{"compound": "intermetallic Pt₃Ag₂Cu", "space_group": "P3̄m1", "method": "DFT (r2SCAN)", "phonon-induced electrical resistivity parallel to the basal plane at 300 K [μΩ cm]": 3.580, "ρc (phonon-limited, 300 K) [μΩ cm]": 4.856, "λe-ph": 0.187, "conduction-electron mean free path at 300 K [nm]": 26.35}
{"compound": "In₂GaAl₂As₅ (indium gallium aluminum arsenide)", "space_group": "I4̄m2", "method": "PET-OMAD-S (machine-learned potential)", "elastic stiffness c44 [GPa]": 39.01, "Poisson's ratio (Hill)": 0.290, "Vickers hardness predicted by an empirical model [GPa]": 4.470, "isotropic aggregate VP [km/s]": 4.537, "polycrystalline transverse sound velocity [km/s]": 2.469, "θD^el [K]": 280.9}
{"compound": "CaF2-type NiSi₂", "method": "DFT (PBEsol)", "intrinsic resistivity at 300 K [μΩ cm]": 10.9, "lab value": "resistivity 50 μΩ cm (295 K)"}
{"compound": "intermetallic HfTiZnIn", "space_group": "P4mm", "method": "DFT (LDA)", "mean atomic volume [Å^3/atom]": 17.2}
{"compound": "In₆PAs₅", "space_group": "P4̄m2", "method": "DFT (r2SCAN)", "remark": "doubtful: the gap is so narrow that the bands may be inverted", "hole effective mass (harmonic mean over directions) [m₀]": 0.046}
{"compound": "Al₄C₂SSe", "space_group": "I4̄", "system": "under +5.4% shear between [100] and [001]", "method": "DD-PBE0", "theoretical direct band gap [eV]": 2.228}
{"compound": "H", "space_group": "I4/mmm", "method": "HISS", "theoretical direct band gap [eV]": 12.09, "lab value": "H2 (solid, P63/mmc): optical gap 11.1 eV (solid hydrogen, absorption edge, approximate)"}
{"compound": "Mo₂Al₂C (molybdenum aluminum carbide)", "space_group": "P6₃/mmc", "method": "DFT (PBEsol)", "remark": "without LO-TO splitting", "ω_max(Γ) [cm-1]": 667}
{"compound": "IrCu2Al4", "space_group": "Cmmm", "method": "DFT (r2SCAN)", "remark": "without LO-TO splitting", "ω_max(Γ) [cm-1]": 396}
{"compound": "Pd₃PtAg₂S₆ (palladium platinum silver sulfide)", "space_group": "P3̄m1", "method": "DFT (r2SCAN)", "highest zone-center phonon frequency of the computed cell [cm-1]": 338.6, "mixing energy relative to Pd₂AgS₃ and Pt₂AgS₃ in the P3̄m1 structure [meV per atom]": -6.484}
{"compound": "intermetallic ScZrV₂Bi₂", "space_group": "I4mm", "system": "cell parameters taken from ScZrV₂Sb₂", "method": "r²SCAN+SOC", "theoretical E_gap [eV]": 0.00}
{"compound": "FrRb₃Br₄ (francium rubidium bromide)", "space_group": "Cmmm", "method": "DFT (PBEsol)", "εs": 5.8}